ZnBeSi2O6 (C222) was studied in r2SCAN, where its volume equals 12 Å³/atom. Measurements on Tl2S (P-3m1) find a volume of 28.71 Å³/atom (diffraction). Within r2SCAN, Tl2S (P-3m1) is found to have a volume of 32 Å³/atom. CrMnO6Y2 (P21/c, #14) was studied in r2SCAN+U, where its volume equals 11 Å³/atom. Cu2F6OPb2 (P1, #1) was studied in r2SCAN, where its volume equals 15 Å³/atom. BBe4Ni (R3m, #160) was studied in r2SCAN, where its volume equals 8 Å³/atom. In the lab, RuTi (Pm-3m) shows a volume of 14.47 Å³/atom (diffraction). CsCl-type RuTi was studied in r2SCAN, where its volume equals 14 Å³/atom. As2Ba2Mg (Ibam, #72) was studied in PBE, where its volume equals 32 Å³/atom. Measurements on B2CsO6Ta (Pmn21) find a volume of 14.41 Å³/atom (diffraction). B2CsO6Ta (Pmn21, #31) was studied in r2SCAN, where its volume equals 15 Å³/atom. InSeTeTl (Ima2, #46) was studied in rev-vdW-DF2, where its volume equals 31 Å³/atom. KNbO6PbTc (F-43m, #216) was studied in r2SCAN, where its volume equals 13 Å³/atom. As measured, ReTi (Pm-3m) has a volume of 15.16 Å³/atom (diffraction). CsCl-type ReTi was studied in PBE, where its volume equals 15 Å³/atom. MgSn6V6 (P6/mmm, #191) was studied in r2SCAN, where its volume equals 18 Å³/atom. Within r2SCAN, AuGa3Sr2 (P-6m2, #187) is found to have a volume of 26 Å³/atom. NaEuS2 (R-3m) was studied in r2SCAN+rVV10, where its volume equals 23 Å³/atom. Experiment gives Cs2LiS4V (Fddd) a volume of 29.98 Å³/atom (diffraction). Within r2SCAN, Cs2LiS4V (Fddd, #70) is found to have a volume of 31 Å³/atom. Within r2SCAN+rVV10, Bi2CeLi (P4/nmm, #129) is found to have a volume of 28 Å³/atom. Within r2SCAN+U, Mn2FeO3 (C2/c) is found to have a volume of 11 Å³/atom. Within r2SCAN, Heusler ScPd2In (Fm-3m) is found to have a volume of 17 Å³/atom. Within r2SCAN+U, Br6K2MnV (P21/c, #14) is found to have a volume of 29 Å³/atom. Within r2SCAN, CoEuGa2 (Cmcm, #63) is found to have a volume of 19 Å³/atom. In the lab, Ca5Sb3 (P63/mcm) shows a volume of 31.02 Å³/atom (diffraction). Ca5Sb3 (P63/mcm, #193) was studied in r2SCAN+rVV10, where its volume equals 30 Å³/atom. NaZn13-type Cu13La was studied in r2SCAN+rVV10, where its volume equals 13 Å³/atom. F7FeIrK (Imma, #74) was studied in r2SCAN, where its volume equals 15 Å³/atom. BaHf2O6Ra (P63/mmc, #194) was studied in r2SCAN, where its volume equals 16 Å³/atom. Within r2SCAN, Cr2LiO4 (P21/c, #14) is found to have a volume of 9 Å³/atom. Pt2S2Ta11W3 (P4mm, #99) was studied in r2SCAN+rVV10, where its volume equals 17 Å³/atom. Measurements on YVO3 (Pnma) find a volume of 11.14 Å³/atom (diffraction). YVO3 (Pnma) was studied in r2SCAN, where its volume equals 11 Å³/atom. Bi2Mn2Te5 (P-3m1, #164) was studied in r2SCAN, where its volume equals 31 Å³/atom. AsCuF5 (P21, #4) was studied in r2SCAN, where its volume equals 14 Å³/atom. At6CeCs2 (P63mc, #186) was studied in r2SCAN+rVV10, where its volume equals 49 Å³/atom. Within r2SCAN, Fe5LaO12 (P-31m, #162) is found to have a volume of 10 Å³/atom. Experimentally, Ag2BaS2 (P-3m1) has a volume of 23.97 Å³/atom (diffraction). Ag2BaS2 (P-3m1, #164) was studied in HSE06, where its volume equals 24 Å³/atom.